DFT results

SnPbNb4Zr2C4 [P3m1, no. 156]
functional: a learned potential, on a structure that the potential relaxed and DFT didn't
volume by a learned potential, on a structure that it relaxed and DFT didn't: 15.34 Å³ per atom
formation energy by a learned potential, on a structure that it relaxed and DFT didn't: -0.623 eV per atom
energy above rivals by a learned potential, on a structure that it relaxed and DFT didn't: 103 meV per atom

kappa-alumina
functional: DD-r2SCANH
calculated band gap: 9.08 eV
lab value: Al2O3 (R-3c): band gap = 9.0 eV

Rb2ZnGeSe4 [I-42m]
functional: HSEsol
volume: 27.4 Å³ per atom

TaNaN2 [Pmmn, no. 59], (001) slab
functional: r2SCAN+rVV10
ionization potential: 2.23 eV

Mg17Rb2Te18 [Cmm2, no. 35]
functional: r2SCAN+rVV10
energy of formation: -1.01 eV per atom

Au2Mo2Nb [I4/mmm, no. 139], (001) slab
functional: r2SCAN+rVV10
work function: 4.92 eV

Sn9HgSe18 [R3m, no. 160]
functional: r2SCAN+rVV10
energy of formation: -0.40 eV per atom

AgI [P-3m1], (10-12) surface
functional: r2SCAN+rVV10
surface energy: 0.20 J/m²